{"formula": "PtCuAuIn", "sg": "I4̄m2", "xc": "DFT (r2SCAN)", "theoretical band gap with SOC [eV]": 0.00}
{"formula": "SrIrCuGe₂", "sg": "I4̄m2", "xc": "DFT (r2SCAN)", "theoretical band gap with SOC [eV]": 0.00}
{"formula": "Td-niobium iridium tetratelluride", "sg": "Pmn2₁", "xc": "hybrid DFT (HSE06)", "theoretical band gap with SOC [eV]": 0.00}
{"formula": "NiHf₃S₆", "sg": "R3̄", "xc": "DFT (r2SCAN)", "theoretical band gap with SOC [eV]": 0.00}
{"formula": "HoIrGe", "sg": "Pnma", "xc": "DFT (r2SCAN)", "remark": "4f levels left out", "theoretical band gap with SOC [eV]": 0.00}
{"formula": "ordered Hf₀.₅Ti₁.₅Zn", "sg": "P4mm", "xc": "DFT (r2SCAN)", "theoretical band gap with SOC [eV]": 0.00}
{"formula": "CoGaSn₂Te", "sg": "P4/mmm", "xc": "hybrid DFT (HSE06)", "theoretical band gap with SOC [eV]": 0.00}
{"formula": "MgHfPt6", "sg": "P4/mmm", "xc": "DFT (r2SCAN)", "theoretical band gap with SOC [eV]": 0.00}
{"formula": "NiPtCuSn", "sg": "Pmmm", "xc": "DFT (r2SCAN)", "theoretical band gap with SOC [eV]": 0.00}
{"formula": "NiIrCuGa", "sg": "Pmmm", "xc": "DFT (r2SCAN)", "theoretical band gap with SOC [eV]": 0.00}
{"formula": "AuSnIrS₃", "sg": "Cmcm", "xc": "hybrid DFT (HSE06)", "theoretical band gap with SOC [eV]": 0.00}
{"formula": "PuCuPF", "sg": "P4/nmm", "xc": "DFT (r2SCAN)", "theoretical band gap with SOC [eV]": 0.00}
{"formula": "CaPaNi2P2", "sg": "P-3m1", "xc": "DFT (r2SCAN)", "theoretical band gap with SOC [eV]": 0.00}
{"formula": "SrAu3Sb2", "sg": "P-1", "xc": "hybrid DFT (HSE06)", "theoretical band gap with SOC [eV]": 0.00}
{"formula": "BaZnSb₂", "sg": "P4/nmm", "xc": "r²SCAN+rVV10", "theoretical band gap with SOC [eV]": 0.00}
{"formula": "Cs₂U₂ZrSe₆", "sg": "C2/m", "xc": "r²SCAN+rVV10", "theoretical band gap with SOC [eV]": 0.00}
{"formula": "Sr₂Pd₃GeSb₄", "sg": "P4̄m2", "xc": "hybrid DFT (HSE06)", "theoretical band gap with SOC [eV]": 0.00}
{"formula": "Ba2ZnSbO6", "sg": "Fm-3m", "xc": "DFT (r2SCAN)", "theoretical band gap with SOC [eV]": 0.00}
{"formula": "Ho₅Ir₂", "sg": "C2/c", "xc": "DFT (r2SCAN)", "remark": "4f levels left out", "theoretical band gap with SOC [eV]": 0.00}
{"formula": "Ag8BiTe6", "sg": "R-3", "xc": "r²SCAN+rVV10", "theoretical band gap with SOC [eV]": 0.00}
{"formula": "Li₄Sc₃AlSe₈", "sg": "R3̄m", "xc": "hybrid DFT (HSE06)", "theoretical band gap with SOC [eV]": 1.46}
{"formula": "K₂US₃", "sg": "C2/m", "xc": "r²SCAN+rVV10", "theoretical band gap with SOC [eV]": 0.12}
{"formula": "WFe₄Ru", "sg": "F4̄3m", "xc": "DFT (r2SCAN)", "theoretical band gap with SOC [eV]": 0.00}
{"formula": "WPt₅Zn₄", "sg": "P4/mmm", "xc": "DFT (r2SCAN)", "theoretical band gap with SOC [eV]": 0.00}
{"formula": "Hg₆As₂Br₂Cl", "sg": "P1̄", "xc": "r²SCAN+rVV10", "theoretical band gap with SOC [eV]": 0.00}
{"formula": "Ra₂AcIrO₆", "sg": "C2/m", "xc": "DFT (r2SCAN)", "theoretical band gap with SOC [eV]": 0.00}
{"formula": "Zr3Rh2AuAl3", "sg": "P-62m", "xc": "DFT (r2SCAN)", "theoretical band gap with SOC [eV]": 0.00}
{"formula": "Na₆Ni₃MnSb₂O₁₂", "sg": "P2", "xc": "hybrid DFT (HSE06)", "theoretical band gap with SOC [eV]": 2.83}
{"formula": "BaPb₃", "sg": "R3̄m", "xc": "DFT (r2SCAN)", "theoretical band gap with SOC [eV]": 0.00, "experimental value": "band gap = 0 eV (a metal, no gap)"}
{"formula": "Ca2LaIrO6", "sg": "P21/c", "xc": "DFT (r2SCAN)", "theoretical band gap with SOC [eV]": 0.00}
{"formula": "BiCu₂S₃", "sg": "Fdd2", "xc": "DFT (r2SCAN)", "theoretical band gap with SOC [eV]": 0.00}
{"formula": "La₈Ge₅Te", "sg": "I4̄", "xc": "DFT (r2SCAN)", "theoretical band gap with SOC [eV]": 0.00}